We ran r²SCAN on ordered Ge0.75Si0.25 (space group #160) and found that its volume is 22.1 Å³/atom.

We ran GGA-PBEsol on Al4Ba (space group #139) and found that its volume is 23.0 Å³/atom.

We ran GGA-PBE on CuCo3 (space group #221) and found that its volume is 11.3 Å³/atom.

We ran GGA-PBEsol on CuAu3 (space group #221) and found that its volume is 15.7 Å³/atom. When it is measured, the volume is 17.07 Å³/atom (diffraction).

We ran GGA-PBEsol on WO3 (space group Pm-3m) and found that its volume is 13.8 Å³/atom. As measured, WO3 (P21/c) has a volume of 13.22 Å³/atom (diffraction).

When ZnK4AsP (space group #160) is calculated with PET-OMat-S (machine-learned potential), the volume is 36.2 Å³/atom.

We ran GGA-PBEsol on Sb2ScFeO6 (space group R3m) (remark: not the ground state) and found that its volume is 13.8 Å³/atom.

When KSn4P3O12 (space group R3c) is calculated with r²SCAN, the volume is 17.0 Å³/atom. Experiment gives KSn4P3O12 (R3c) a volume of 16.74 Å³/atom (293 K, diffraction).